formula, space group, functional, result, expt.
O13Th5Y2, No. 160, HSE06, computed smallest direct gap 4.18 eV, -
CsCuSe3Th, No. 63, HSE06, computed smallest direct gap 2.60 eV, -
C10N20Sr4Zr3, No. 17, HSE06, computed smallest direct gap 3.85 eV, -
PtO2, C2/m, HSE06, computed smallest direct gap 2.48 eV, -
perite BiClO2Pb, -, HSE06, computed smallest direct gap 3.17 eV; bandgap calculated with spin–orbit coupling (SOC) 2.97 eV; density ρ 8.08 g cm⁻³; signed distance to the hull of all other phases (positive above) -51 meV per atom, "optical gap = 2.45 eV (at an unstated temperature, by diffuse reflectance, on a powder), density = 8.16 g/cm³ (perite)"
LN-type zinc metatitanate, -, HSE06, computed smallest direct gap 4.70 eV; density ρ 5.23 g cm⁻³; signed distance to the hull of all other phases (positive above) 53 meV per atom, "ZnTiO3 (R-3): band gap = 3.1 eV, density = 5.16 g/cm³"
CdISbSe2, No. 12, HSE06, computed smallest direct gap 1.86 eV, -
thorium nitride fluoride, No. 129, r2SCAN, computed smallest direct gap 3.19 eV, ThNF (R-3m): band gap = 3.0 eV (approximate experimental value)